Computed values

r²SCAN run on sphalerite zinc(II) selenide finished: volume = 22.8 Å³ per atom [experimental value: volume = 22.76 Å³/atom (diffraction)]
vdW-DF-cx run on rock-salt LaP in Fm-3m finished: volume = 26.9 Å³ per atom [experimental value: volume = 27.18 Å³/atom (diffraction)]
PBE0 run on Hg2SO4 in P2/c finished: volume = 17.6 Å³ per atom [experimental value: volume = 16.61 Å³/atom (diffraction)]
GGA-PBE run on BiSbTeSe2 in R3m, rhombohedral finished: volume = 32.1 Å³ per atom
B3LYP run on cotunnite-type calcium dihydride finished: volume = 12.1 Å³ per atom [experimental value: volume = 11.98 Å³/atom (diffraction)]
DFT-LDA run on Tl2Cu2SnS4 in Ibam finished: volume = 21.0 Å³ per atom [experimental value: volume = 22.58 Å³/atom (175 K, diffraction)]
PET-OMATPES (a learned potential that was trained on r²SCAN), at its own relaxed structure and not DFT's run on cubic Laves phase Pt2Gd finished: volume = 18.9 Å³ per atom [experimental value: volume = 18.54 Å³/atom (diffraction)]
PET-MAD (a learned potential that was trained on r²SCAN), at its own relaxed structure and not DFT's run on D022 titanium trialuminide finished: volume = 15.6 Å³ per atom
optB86b-vdW run on Cu in Fm-3m finished: volume = 11.7 Å³ per atom [experimental value: volume = 11.79 Å³/atom (293 K, diffraction)]
revPBE+D3 run on tungsten violet oxide in P2/m, monoclinic finished: volume = 13.4 Å³ per atom [experimental value: volume = 13.16 Å³/atom (diffraction)]
GGA-PBE run on Th2Se5 in Pbcn finished: volume = 24.8 Å³ per atom [experimental value: volume = 24.07 Å³/atom (diffraction)]
BEEF-vdW run on TiCoSn in F-43m finished: volume = 17.8 Å³ per atom [experimental value: volume = 17.97 Å³/atom (diffraction)]
r²SCAN run on Pd2TiIn in Fm-3m finished: volume = 16.4 Å³ per atom
r²SCAN+D3 run on haydeeite (Cu3MgO6H6Cl2) finished: volume = 10.5 Å³ per atom [experimental value: volume = 10.88 Å³/atom (293 K, diffraction)]
GGA-PBEsol run on beryllium in P63/mmc, hexagonal finished: volume = 7.8 Å³ per atom [experimental value: volume = 8.11 Å³/atom (diffraction)]
HSE06+D3 run on alpha-zirconium monosilicide finished: volume = 16.7 Å³ per atom [experimental value: volume = 17.41 Å³/atom (diffraction)]
SCAN run on lacunar spinel V4GaSe8 in F-43m, cubic finished: volume = 20.3 Å³ per atom [experimental value: volume = 20.02 Å³/atom (diffraction)]
MS2 run on Mg10Si3O18H4 in Pnn2, orthorhombic finished: volume = 8.8 Å³ per atom [experimental value: volume = 8.94 Å³/atom (diffraction)]
rVV10 run on Mo2Zr Laves phase finished: volume = 18.8 Å³ per atom [experimental value: volume = 18.36 Å³/atom (diffraction)]
HSE run on rocksalt sodium fluoride in Fm-3m, cubic finished: volume = 12.5 Å³ per atom [experimental value: volume = 12.49 Å³/atom (341 K, diffraction)]
vdW-DF2 run on beta-AuTi3 finished: volume = 17.6 Å³ per atom [experimental value: volume = 16.54 Å³/atom (diffraction)]
HSE run on pyrite-type zinc disulfide finished: volume = 17.7 Å³ per atom
revPBE+D3 run on 1T-palladium ditelluride finished: volume = 23.2 Å³ per atom [experimental value: volume = 23.90 Å³/atom (113 K, diffraction)]
revPBE+D3 run on Mn2BaSb2 in I4/mmm, tetragonal (remark: D3 may have made this false) finished: volume = 26.0 Å³ per atom
HSE06+D3 run on thallium vanadium sulfide in I-43m, cubic finished: volume = 25.5 Å³ per atom [experimental value: volume = 26.41 Å³/atom (diffraction)]
GGA-PBEsol run on GdRh in Pm-3m finished: volume = 19.8 Å³ per atom [experimental value: volume = 20.27 Å³/atom (diffraction)]
HSEsol run on NaBa2Cu3S5 in C2/m finished: volume = 20.7 Å³ per atom [experimental value: volume = 21.12 Å³/atom (150 K, diffraction)]
PBE0 run on epsilon-FeSi in P213 finished: volume = 11.3 Å³ per atom
r²SCAN run on chromous chloride in Pnnm, orthorhombic finished: volume = 23.2 Å³ per atom [experimental value: volume = 23.00 Å³/atom (diffraction)]
r²SCAN run on NiMn in P4/mmm, tetragonal finished: volume = 12.5 Å³ per atom [experimental value: volume = 11.89 Å³/atom (diffraction)]
GGA-PBE run on InMnCu2 in Fm-3m, cubic finished: volume = 14.9 Å³ per atom [experimental value: volume = 15.02 Å³/atom (diffraction)]
HSE run on chalcopyrite cadmium silicon diarsenide in I-42d, tetragonal finished: volume = 24.0 Å³ per atom